First-principles data

Crystal & Space group & Method & Calculated energy gap [eV] & experimental value \\
\hline
CsBiO2 & C2/c & HSE06 & 3.42 & - \\
orthorhombic silver(II) fluoride & - & HSE06 & 2.58 & band gap 2.2 eV (alpha-AgF2, ceramic, spectroscopic ellipsometry) \\